Simulation summary

With DFT-PBEsol, we obtain for Sn₂CGe in P6₃mc, No. 186 a Debye temperature (elastic) of 270.7 K.
Calculations on the point defect Sb_{Sn} in PtSnSe₄ in P3̄m1, No. 164 (1 in 4) with vdW-DF-C09 (remark: doubtful: it includes the strain energy of another functional's geometry) yield a substitutional energy of 0.7 eV.
With DFT-PBEsol, we obtain for the point defect B_{C} (site 1 of 2) in 4H-SiC in P6₃mc, No. 186 (under -1.6% of biaxial strain in the (0001) plane, 1 in 16) (remark: doubtful) a substitutional energy of 2.2 eV.
Calculations on a two-dimensional crystal of YBr₃ in C2/m, No. 12 (3 layers) with PBE+D3(BJ) yield an ionization potential of 7.4 eV.
With DFT (LDA), we obtain for Sb substituting for Sn in Ag3Zn3CdSn in Pmm2 (1 in 4) an electronic density of states near the Fermi level (within about 0.4 eV) of 0.294 states/eV per atom.
Calculations on the point defect As_{P} in zinc-blende GaP (1 in 16) with r²SCAN+D3(BJ) yield a calculated widest gap in the density of states around EF of 1.903 eV and a calculated electronic gap between occupied and empty levels of 1.903 eV. Measurements on undoped GaP (F-43m) find a band gap of 2.2 eV.
Calculations on PbMg₅(101̄0) in P6̄2m, No. 189 (4.8 Å film) with EAM (force field) yield an E_surf of 0.5 J/m^2.
Calculations on CuNaO in I4/mmm, No. 139 with DFT-PBEsol yield a mean atomic volume of 15 A^3/atom. When it is measured, the volume is 15.27 Å³/atom (diffraction).
Calculations on ordered BaSi₁.₅Ge₀.₅ in Imm2, No. 44 with PET-MAD-S 1.6 (machine-learned potential) yield a formation energy of -0.4 eV atom⁻¹.
With r²SCAN+rVV10, we obtain for a two-dimensional crystal of BiSbSe₃ in R3m, No. 160 (1 layer) (remark: doubtful: it includes the strain energy of another functional's geometry) a formation energy of -0.3 eV atom⁻¹.
With DFT-PBEsol, we obtain for fcc Cu(1 1 1) (12.4 Å film) an E_surf of 1.6 J/m^2. In the lab, Cu (Fm-3m) shows a mean surface energy of 1.72 J/m² (polycrystal).
With DFT-PBEsol, we obtain for In substituting for Si (site 2 of 2) in Si5GeN8 in I-4 (10% In) a M_tot per cell of 1 μ_B and a maximum spin magnetic moment on a single atom of 0.076 μ_B.
Calculations on ordered Ga₀.₄Al₀.₆As₀.₂Sb₀.₈(112̄0) in R3m, No. 160 (4.3 Å film) with DFT-PBEsol yield an ionization potential of 5.1 eV.
Calculations on the (001) surface of CoPd in C2/m (4.4 Å film) with DFT-PBEsol yield an E_surf of 2.1 J/m^2.
With DFT-PBE, we obtain for a (010) film of RuTe2 (about 13 Å thick) a calculated VBM–CBM gap of 0.0 eV.
With DFT-PBEsol, we obtain for rutile CoF₂ a maximum spin magnetic moment on a single atom of 2.627 μ_B. Experiment gives it an ordered moment of 2.57 μB (for Co, at a low temperature).
Calculations on the (001) surface of PbCl2-type ThS2 in Pnma (17.1 Å film) with DFT-PBEsol yield a ⟨dNN⟩ of 2.775 Å, a slab thickness between the outermost nuclei of 15.80 Å and a min. internuclear distance of 2.716 Å.
Calculations on ZnSiPAs(0 1 0) in Cc, No. 9 (11.6 Å film) with DFT-PBEsol yield a CBM depth below vacuum of 4.6 eV.
With MACE-MPA-0 (machine-learned potential), we obtain for GaLa₃(1 1 1) in Pm3̄m, No. 221 (8.6 Å film) an E_surf of 0.7 J/m^2.
Calculations on a (100) film of VO2 (about 11 Å thick, with Se for the outermost O) with HSE06+D3(BJ)-ATM yield a maximum spin magnetic moment on a single atom of 1.074 μ_B.
With WC, we obtain for GaV₄S₈(0 0 1) in F4̄3m, No. 216 (4.8 Å film) a maximum spin magnetic moment on a single atom of 0.689 μ_B.
With PBE+D3(BJ), we obtain for Sb₄P₃Cl₃ in Pm, No. 6 an a-axis length of 11.26 Å, a cell length b of 3.833 Å, a lattice parameter c of 11.56 Å and a lattice parameter β (conventional cell) of 90.26 degrees.
With DFT (LDA), we obtain for HgSbTe₂(112̄0) in P6̄m2, No. 187 (5.2 Å film) a WF of 4.3 eV.
With WC, we obtain for the point defect P_{C} in GaNb₂C MAX phase (1 in 8) an electronic density of states near the Fermi level (within about 0.4 eV) of 0.466 states/eV per atom.
Calculations on CuAl5O8 in Pmna with rigid-ion Morse (force field) yield a mean atomic volume of 8 A^3/atom.
With DFT (r2SCAN), we obtain for beta-cristobalite SiO₂(1 1 0) in I4̄2d, No. 122 (10.6 Å film) a ⟨dNN⟩ of 1.587 Å, a slab thickness between the outermost nuclei of 9.848 Å and a min. internuclear distance of 1.513 Å.
Calculations on alpha-W(1 1 0) (6.7 Å film) with LDA+SOC yield a WF of 5.2 eV. As measured, it has a work function of 5.25 eV ((110) face, clean surface).
With DFT-PBE, we obtain for Ga₄In₂P₃As₃ in Cm, No. 8 a mean atomic volume of 24 A^3/atom.
Calculations on HfSSe in P2/m with GLLB-SC yield a calculated VBM–CBM gap of 1.1 eV.
With SevenNet-l3i5 (machine-learned potential), we obtain for AlYO₃ in R32, No. 155 a formation energy of -3.1 eV atom⁻¹. Experimentally, AlYO3 (perovskite, Pnma) has a formation enthalpy of -1813.4 kJ/mol (298 K).
With HSE06@PBE, we obtain for a two-dimensional crystal of ZnPS₃ in C2/m, No. 12 (1 layer) a calculated VBM–CBM gap of 3.4 eV. As measured, bulk ZnPS3 (C2/m) has a band gap of 3.4 eV.
Calculations on the point defect Ga_{Si} (next to 1 Si and 3 Sn) in ordered Sn₀.₅Ge₀.₂₅Si₀.₂₅ in P3m1, No. 156 (25% Ga) with DFT-PBEsol yield an a-axis length of 4.236 Å, a lattice parameter c of 14.32 Å, an average nearest-neighbor distance at the 4-coordinate dopant site of 2.590 Å and a change in cell volume per atom of 0.610 %.